DFT results

| formula | space group | system | theory | result | expt. |
|---|---|---|---|---|---|
| GaSe | - | two-dimensional crystal, in the GaTe lattice | PBEsol | electron affinity 5.41 eV | - |
| AuRb | #221 | - | PBE | hole mass (harmonic mean over directions) 0.210 m_e | - |
| Pt | #225 | - | r²SCAN | volume 15.3 Å³/atom | volume 15.08 Å³/atom (diffraction) |
| Hf2GeO6 | #71 | - | PBE | density 9.273 g/cm³; mean distance to the nearest neighbour 2.138 Å; lattice constant a 3.521 Å; lattice constant b 5.012 Å; lattice constant c 10.67 Å; mean distance from the Ge site to its 8 nearest neighbours 2.128 Å | - |
| ordered Hf0.5Ti0.5O2 | #115 | - | SevenNet-0 (machine-learned potential) | volume 10.7 Å³/atom | - |
| SnZnO2 | #99 | - | LDA | electron effective mass 0.48 m_e | - |
| ordered Sc0.75In0.25N | #15 | - | MACE-MPA-0 (machine-learned potential) | volume 11.8 Å³/atom | - |
| ilmenite CdSnO3 | R-3 | +2.4% uniaxial strain along [0001], other dimensions held | PBEsol | mean distance to the nearest neighbour 2.106 Å; shortest distance from O to its first shell of neighbours 2.071 Å; longest distance from O to its first shell of neighbours 2.247 Å | - |